* tetragonal BaCoNiP$_2$ [I$\bar{4}$m2, no. 119]: PBEsol+DMFT computed band gap 0.00 eV
* Cu2InGa [P4/mmm]: HSE06 hybrid DFT formation energy 0.02 eV per atom
* diamond cubic Sn: LDA+SOC density of states within about 0.2 eV of the Fermi level 0.089 states/eV per atom
* KSe8 [I4/mmm]: MACE-MPA-0 (machine-learned potential) (remark: without LO-TO splitting) highest zone-center phonon frequency 345 cm⁻¹
* orthorhombic Ag$_2$ScF$_5$ [Immm, no. 71], at 3 GPa: HSE06 hybrid DFT computed smallest direct gap 3.535 eV
* monoclinic C$_6$Br$_4$O$_6$Ru$_2$ [C2/m, no. 12], at 2 GPa: HSE06+D3(BJ) computed band gap 3.48 eV
* InAlN2 [P3m1], +0.8% uniaxial strain along [1-100]: r2SCAN meta-GGA volume 13.0 Å³ per atom
* hexagonal WN$_2$ [P6$_4$22, no. 181]: r²SCAN+D3(BJ) volume 20.6 Å³ per atom [measured: WN2 (R-3m): volume = 13.18 Å³/atom (diffraction)]
* tetragonal ordered Li$_3$Sb$_{0.5}$As$_{0.5}$ [P4/mmm, no. 123], 1 + 1 superlattice: PET-MAD-S 1.6+D3(BJ) (machine-learned potential) bulk modulus 39 GPa
* tetragonal Mg$_5$O$_2$Te$_3$ [I$\bar{4}$m2, no. 119]: DFT-LDA mean electron effective mass 0.18 electron masses
* rhombohedral HfSiCSn [R3m, no. 160]: AM05 formation energy 0.52 eV per atom
* MgTe [R3m], at 2 GPa: r2SCAN meta-GGA change in volume -4.764 %
* SrMg2Bi2 [I4/mmm]: QSGW computed band gap 0.43 eV
* tetragonal YGaSi$_2$ [P4/mmm, no. 123]: r²SCAN+rVV10 volume 18.2 Å³ per atom
* rhombohedral Sn$_3$SeS$_5$ [R3, no. 146], -2.25% uniaxial strain along [11-20]: HSE06+D3(BJ) lowest optical phonon at the zone centre (negative if imaginary) 72.01 cm⁻¹
* orthorhombic CaZn$_2$O$_3$ [Immm, no. 71]: rigid-ion Morse (force field) (remark: without LO-TO splitting) highest zone-center phonon frequency 698 cm⁻¹
* Ru4Al3Si [Pmmm]: HISS+SOC volume 12.7 Å³ per atom
* orthorhombic YScO$_3$ [Imma, no. 74]: DFT-LDA formation energy -4.08 eV per atom
* tetragonal CaZn$_2$GaAl [I$\bar{4}$m2, no. 119]: HSE06 hybrid DFT computed band gap 0.00 eV
* hexagonal NbS [P$\bar{6}$m2, no. 187], -2% biaxial strain in the (10-10) plane: HSE06 hybrid DFT volume 14.9 Å³ per atom [measured: unstrained NbS (P-6m2): volume = 15.55 Å³/atom (diffraction)]
* B2 YRh: DFT (PBEsol) volume 19.3 Å³ per atom [measured: volume = 19.77 Å³/atom (diffraction)]
* hexagonal Na$_3$Sr$_3$AsSb$_2$ [P$\bar{6}$2m, no. 189], at 4.5 GPa: HSE06 hybrid DFT computed smallest direct gap 1.703 eV
* tetragonal TiTa$_2$Cr [P4/mmm, no. 123]: r2SCAN meta-GGA volume 16.1 Å³ per atom
* monoclinic Bi$_2$Se$_2$IBr [Pm, no. 6]: DFT-LDA (remark: without LO-TO splitting) highest zone-center phonon frequency 180 cm⁻¹
* orthorhombic Ga$_2$InNSb$_2$ [Imm2, no. 44]: DFT (PBEsol) bulk modulus 67 GPa
* hexagonal WSiC$_2$ [P6$_3$mc, no. 186]: SCAN density of states within about 0.2 eV of the Fermi level 0.329 states/eV per atom
* cubic CuPbBi [F$\bar{4}$3m, no. 216], at 3 GPa: HISS lowest optical phonon at the zone centre (negative if imaginary) 54.86 cm⁻¹
* tetragonal Ta$_8$NiSi$_3$ [P422, no. 89]: MACE-MPA-0 (machine-learned potential) elastic constant C44 104.8 GPa, Poisson's ratio (Hill average) 0.316, longitudinal speed of sound in a polycrystal 5.196 km/s, transverse speed of sound in a polycrystal 2.696 km/s, elastic Debye temperature 356.3 K
* orthorhombic CaLaCoNi [Amm2, no. 38]: DFT-LDA formation energy -0.09 eV per atom
* AgMg2Ga [R3m]: PET-MAD-S 1.6 (machine-learned potential) bulk modulus 55 GPa
* hexagonal PF$_5$ [P6$_3$/mmc, no. 194], at 1 GPa: HSE06+D3 volume 12.7 Å³ per atom
* Zr2TiCu2In3 [Amm2]: PET-OMat-S (machine-learned potential) shear modulus (Hill average) 45.32 GPa, Young's modulus (Hill average) 118.1 GPa, Poisson's ratio (Hill average) 0.303, longitudinal speed of sound in a polycrystal 4.592 km/s, transverse speed of sound in a polycrystal 2.441 km/s, elastic Debye temperature 303.5 K